Simulation summary

Formula & Space group & Method & Remark & Result & experiment \\
\hline
NaHoS$_{2}$ & R-3m & DFT-HSE06 & 4f levels left out & calculated smallest valence-to-conduction band separation at the same k-point 4.04 eV & - \\
LaPS4 & P21/c & r2SCAN+rVV10 & - & calculated smallest valence-to-conduction band separation at the same k-point 2.40 eV & - \\
KCuHfS$_{3}$ & Cmcm & DFT-HSE06 & - & calculated smallest valence-to-conduction band separation at the same k-point 1.68 eV & band gap 1.7 eV (powder, diffuse reflectance) \\
MgS$_{3}$ & Fdd2 & DFT-HSE06 & - & calculated smallest valence-to-conduction band separation at the same k-point 2.35 eV & - \\
PbO & P4/nmm & DFT-HSE06 & - & calculated smallest valence-to-conduction band separation at the same k-point 2.97 eV; calculated band gap in the presence of spin-orbit coupling 2.19 eV & smallest direct gap 2.84 eV (300 K, optical absorption), band gap 1.9 eV (litharge (α, tetragonal)) \\
WPtIn$_{4}$ & F222 & DFT-HSE06 & - & calculated smallest valence-to-conduction band separation at the same k-point 1.10 eV & - \\
NaInBr$_{3}$ & R-3 & DFT-HSE06 & - & calculated smallest valence-to-conduction band separation at the same k-point 2.86 eV & - \\
Cs$_{2}$KWO$_{3}$F$_{3}$ & R3m & DFT-HSE06 & - & calculated smallest valence-to-conduction band separation at the same k-point 6.16 eV & - \\